cubic CaF2 (space group Fm-3m, no. 225) (+2.25% shear strain between [001] and [110]) was studied in revPBE (remark: without LO-TO splitting), where its highest Γ-point phonon frequency equals 294 cm⁻¹. When unstrained CaF2 (fluorite, Fm-3m) is measured, the highest zone-centre phonon is 320 cm⁻¹ (Raman spectroscopy).